Formula  Symmetry  Case  observed  Theory  Remark  Result
cubic Fr$_{2}$NaInF$_{6}$  Fm$\bar{3}$m  -  -  r2SCAN  doubtful  directional harmonic mean hole mass ⟨1/m$_{h}$*⟩⁻¹ 2.175 m_0
Mg4ZnS4Te  I-4  -  -  OFR2  -  CBM effective mass 0.23 m_0
tetragonal Sr$_{4}$BaTe$_{5}$  I4/mmm  -  -  optB88-vdW  -  directional harmonic mean hole mass ⟨1/m$_{h}$*⟩⁻¹ 0.352 m_0
SrNbO3  P4/mbm  -  -  PBEsol  -  average DOS within approximately ±0.2 eV of the Fermi level 0.242 states/eV per atom; relative total energy (I4/mcm phase taken as zero) -4.19 meV per atom
monoclinic CsK$_{2}$H$_{6}$N$_{3}$  Cm  -  -  HSE06  -  Cs–neighbour distance averaged over the 14 closest atoms 3.222 Å; K–neighbour distance averaged over the 14 closest atoms 3.024 Å
AlPO4  P21  +2.4% biaxial strain in the (001) plane  unstrained AlPO4 (P3121): volume 12.89 Å³/atom (diffraction)  PET-OMat-S (machine-learned potential)  -  atomic volume 16.9 A^3/atom
tetragonal W$_{2}$Ni$_{6}$MgZn$_{3}$  I4mm  -  -  r2SCAN  -  average DOS within approximately ±0.4 eV of the Fermi level 0.510 states/eV per atom; Γ-point frequency of the computational cell's topmost phonon branch 338.9 cm-1; mixing energy relative to WNi$_{3}$Zn$_{2}$ and WNi$_{3}$Mg$_{2}$ in the P4/mmm structure -9.031 meV per atom
cubic Sr$_{2}$Ge  Fm$\bar{3}$m  -  Sr2Ge (Pnma): volume 33.67 Å³/atom (diffraction)  PET-OMAD-S (machine-learned potential)  -  atomic volume 36.0 A^3/atom
triclinic AuInTe$_{2}$  P1  -  -  r2SCAN+D3(BJ)  doubtful  directional harmonic mean hole mass ⟨1/m$_{h}$*⟩⁻¹ 0.892 m_0
monoclinic MgPbCdSnTe$_{4}$  P2/m  -  -  PBEsol  -  shear sound speed (polycrystalline) 1.794 km s⁻¹; Debye temperature from elastic constants 193.3 K
orthorhombic Mn$_{2}$PtB$_{2}$  Cmmm  -  -  LAK  doubtful: it includes the strain energy of another functional's geometry  ΔH$_{f}$ -0.40 eV atom⁻¹
tetragonal Ta$_{2}$Pt$_{3}$  I4/mmm  -  -  PBEsol  -  lowest Γ-point phonon frequency excluding acoustic modes (imaginary reported as negative) 53.60 cm-1
A15 Mo$_{3}$Sn  -  +0.8% biaxial strain in the (110) plane  -  r2SCAN  -  lowest Γ-point phonon frequency excluding acoustic modes (imaginary reported as negative) 101.2 cm-1
monoclinic AgGeSeS$_{2}$  C2/m  -  -  r2SCAN+SOC  doubtful: it includes the strain energy of another functional's geometry  ΔH$_{f}$ -0.22 eV atom⁻¹
CuMnAs  P4/nmm  -3% biaxial strain in the (001) plane  CuMnAs (tetragonal Cu2Sb type, P4/nmm): ordered moment 3.6 μB (film, for Mn, 300 K, neutron diffraction)  r2SCAN  not the ground state; doubtful: it relaxed to a cell whose proportions differ from the given one's by over 8%  average DOS within approximately ±0.2 eV of the Fermi level 0.447 states/eV per atom; electron spin polarization in an energy window around E$_{F}$ -29.88 %; largest local spin magnetic moment μ$_{spin}$ 4.097 μ_B; energy difference ΔE with respect to the unstrained lattice 9.553 meV per atom; ⟨σ$_{∥}$⟩ (tension positive) -3.102 GPa
trigonal TiReSSe$_{3}$  P3m1  -  -  PBEsol  doubtful: it includes the strain energy of another functional's geometry  ΔH$_{f}$ -0.61 eV atom⁻¹